Calculated properties

MS-B86bl predicts that SiGe (space group P3m1) has a formation energy of 0.03 eV per atom. LAK gives hexagonal LaAgCuIn3 (space group #187) an average DOS within approximately ±0.2 eV of the Fermi level of 0.302 states/eV per atom. SevenNet-l3i5 (machine-learned potential) predicts that cubic LaAlF6 (space group #225) has a lowest zone-centre optic mode frequency (negative when imaginary) of -26.17 1/cm. LDA predicts that orthorhombic NaIn2I3 (space group #71) ((010) in-plane biaxial strain of -4.5%) has a ΔE vs. the undeformed cell of 31.50 meV atom⁻¹ and a mean in-plane stress σ∥ (positive = tensile) of -3.624 GPa. HSE06 predicts that Sc2GaP (space group Cmcm) (remark: without LO-TO splitting) has a highest optical phonon frequency at Γ of 371 1/cm. HSE06 gives rhombohedral In3GaAlP5 (space group #160) an electron effective mass m* of 0.14 mₑ. GGA-PBEsol predicts that monoclinic Al4N2PSb (space group #6) (+1.5% [001] uniaxial strain, lateral dimensions fixed) has an average DOS within approximately ±0.2 eV of the Fermi level of 0.125 states/eV per atom, a ΔE vs. the undeformed cell of 1.831 meV atom⁻¹ and a uniaxial stress (tension positive) of 2.357 GPa. DD-PBE0 predicts that monoclinic Ba2SiGeO6 (space group #4) has a calculated energy gap of 7.32 eV. GGA-PBEsol predicts that triclinic Mg2ScWS5O (space group #1) has a volume per atom of 18.0 Å³ per atom. In the lab, ScSb (Fm-3m) at ambient pressure shows a volume of 24.87 Å³/atom (diffraction). N12 predicts that hexagonal ScSb (scandium antimonide) (space group #194) (under 0.5 GPa pressure) has a volume per atom of 24.2 Å³ per atom. GGA-PBEsol predicts that monoclinic Ir4Tl4AlB (space group #12) has an average DOS within approximately ±0.2 eV of the Fermi level of 0.369 states/eV per atom. r²SCAN predicts that hexagonal NaAlPH (space group #186) (under 10 GPa pressure) has a low-frequency dielectric constant of 8.0. LDA gives trigonal Mg6Ir2Rh (space group #164) a calculated energy gap of 0.00 eV. MACE-MPA-0 (machine-learned potential) predicts that trigonal ZnWF6 (space group #149) has a volume per atom of 13.6 Å³ per atom. GGA-PBEsol gives Ti2Ag5Au (space group Cmmm) a compression modulus of 139 GPa. mTASK gives orthorhombic SrMg2Ti2O7 (space group #44) (under uniaxial strain of -3% in the [100] direction) a calculated Eg (direct) of 4.204 eV.